Computed values

Sr$_2$AsI (R-3m) was studied in PET-OMAD-S (machine-learned potential) (remark: without LO-TO splitting), where its top optical phonon equals 150 cm-1.
Within HSE12s, Ru$_2$VTa (P4/mmm) is found to have a volume of 14.5 Å³/atom.
MgSnBr6 (R-3) was studied in r2SCAN+D3(BJ) (remark: without LO-TO splitting), where its top optical phonon equals 227 cm-1.
Within PET-MAD-S 1.6 (machine-learned potential), In$_2$Pt$_2$B (Immm) (remark: without LO-TO splitting) is found to have a top optical phonon of 542 cm-1.
Mg2LaZn3 (P6/mmm) was studied in HSE06 hybrid DFT, where its density of states within about 0.2 eV of the Fermi level equals 0.359 states/eV per atom.
Within HSE06 hybrid DFT, BeCdSe$_2$ (Cm) (on the lattice of MgBeSe2) is found to have a calculated band gap of 2.67 eV.
In$_5$P$_3$AsSb (Cm) was studied in GFN1-xTB (tight binding) (remark: without LO-TO splitting), where its top optical phonon equals 340 cm-1.
L10 ZnPt (P4/mmm) (on the lattice of MnPt) was studied in MACE-MPA-0 (machine-learned potential), where its highest zone-centre vibration of the computed cell equals 158.6 cm⁻¹.
BeCd2Se3 (P3m1) was studied in M06-SX, where its calculated band gap equals 2.00 eV.
wolframite-type TaGaO$_4$ (P2/c) was studied in r2SCAN meta-GGA, where its lowest optical phonon at the zone centre (negative if imaginary) equals 116.0 cm⁻¹, its mean electronic relative permittivity equals 4.624 and its long-wavelength refractive index (mean over directions) equals 2.150.
Ag$_3$Zn (Pmmm) (on the lattice of MgAg3) was studied in r2SCAN meta-GGA, where its mean distance to the nearest neighbour equals 2.856 Å and its mean distance from the Zn site to its 12 nearest neighbours equals 2.909 Å.
Within HSE03, ordered PbS₀.₂₅Se₀.₂₅Te₀.₅ (P3m1) is found to have a calculated smallest direct gap of 1.274 eV and a hole mass (harmonic mean over directions) of 0.405 m_e.
Mo$_2$C (R-3m) was studied in GAM, where its resistivity times mean free path, ρλ (in the basal plane) equals 7.092 10⁻¹⁶ Ω m² and its resistivity times mean free path, ρλ (along c) equals 12.13 10⁻¹⁶ Ω m².
Within DFT (PBEsol), Ra2ZrSnO6 (Fm-3m) (-1% biaxial strain in the (001) plane) is found to have a calculated band gap of 3.98 eV.
Within r2SCAN meta-GGA, cubic Na$_3$Sb (+1.5% biaxial strain in the (001) plane) is found to have a density of 3.044 g/cm³, a mean distance to the nearest neighbour of 3.234 Å, a shortest distance from Sb to its first shell of neighbours of 3.234 Å, a longest distance from Sb to its first shell of neighbours of 3.234 Å and a strain normal to the (001) plane of -1.965 %. In the lab, unstrained Na3Sb (Na3As type, P63/mmc) shows a density of 2.67 g/cm³.
Within DFT (PBEsol), Ti$_2$Ta$_2$CN$_3$ (P3m1) is found to have a bulk modulus of 296 GPa.
RuPt (R-3m) (on the lattice of PtCu) was studied in DFT (PBEsol), where its phonon-limited resistivity at 300 K equals 7.9 μΩ cm.
Within HSEsol, Sc9Hf2Zr (Immm) (-2.25% uniaxial strain along [010]) is found to have a density of states within about 0.4 eV of the Fermi level of 1.189 states/eV per atom, an energy relative to the unstrained cell of 1.589 meV/atom and a uniaxial stress, positive in tension of -1.015 GPa.
Within DFT (PBEsol), coesite (SiO$_2$) (C2/c) (+1.2% biaxial strain in the (100) plane) is found to have a calculated smallest direct gap of 5.602 eV. Experimentally, unstrained SiO2 (P42/mnm) has an optical gap of 8.75 eV (single crystal, 290 K, optical absorption threshold).
Within mBJ, ZnCN2 (R-3m) (remark: doubtful) is found to have a hole mass (harmonic mean over directions) of 0.987 m_e.
Sn2STe3 (P-3m1) was studied in LDA+SOC, where its density of states within about 0.4 eV of the Fermi level equals 0.536 states/eV per atom.
Within r2SCAN meta-GGA, Hg4SiGe3Te4 (P3m1) (-2.25% biaxial strain in the (0001) plane, other dimensions held) (remark: without LO-TO splitting) is found to have a top optical phonon of 233 cm-1.
Within DFT (PBEsol), AlScN$_2$ (P3m1) is found to have a lowest optical phonon at the zone centre (negative if imaginary) of 114.1 cm⁻¹, a mean lattice thermal conductivity at 300 K of 58.37 W/(m K), a lattice thermal conductivity across the c axis at 300 K of 69.36 W/(m K), a lattice thermal conductivity along the c axis at 300 K of 36.39 W/(m K) and a mean lattice thermal conductivity at 300 K with a single isotope of each element of 58.40 W/(m K).
Within BEEF-vdW, Ag$_3$SbO$_4$ (P-43n) (-2% uniaxial strain along [110]) is found to have a volume of 16.5 Å³/atom.
Zn$_4$OTe$_3$ (P-43m) (+3% biaxial strain in the (001) plane, other dimensions held) was studied in HSE06 hybrid DFT, where its lowest optical phonon at the zone centre (negative if imaginary) equals 53.48 cm⁻¹.
Within HISS, inverse perovskite AlSc$_3$C is found to have a density of states within about 0.2 eV of the Fermi level of 0.085 states/eV per atom.
AuTa (P4/nmm) was studied in EAM (force field) (remark: doubtful: it relaxed to a cell whose proportions differ from the given one's by over 8%), where its lowest optical phonon at the zone centre (negative if imaginary) equals 44.90 cm⁻¹.
Cu$_3$Pt$_2$Mo$_3$ (P-4m2) was studied in BEEF-vdW, where its volume equals 14.6 Å³/atom.
PbSn$_2$SiO$_8$ (Cmm2) was studied in HSE06 hybrid DFT, where its calculated smallest direct gap equals 2.134 eV.
CdLi$_4$N$_2$ (R-3m) was studied in HSE06 hybrid DFT, where its mean electron mass equals 0.55 m_e.
Within DFT (PBEsol), Ir5InAl4 (P4/mmm) is found to have an energy of formation of -0.76 eV/atom.
Within PET-OMAD-S (machine-learned potential), Zr8HfTiGa2 (I4/mmm) is found to have an energy of formation of -0.16 eV/atom.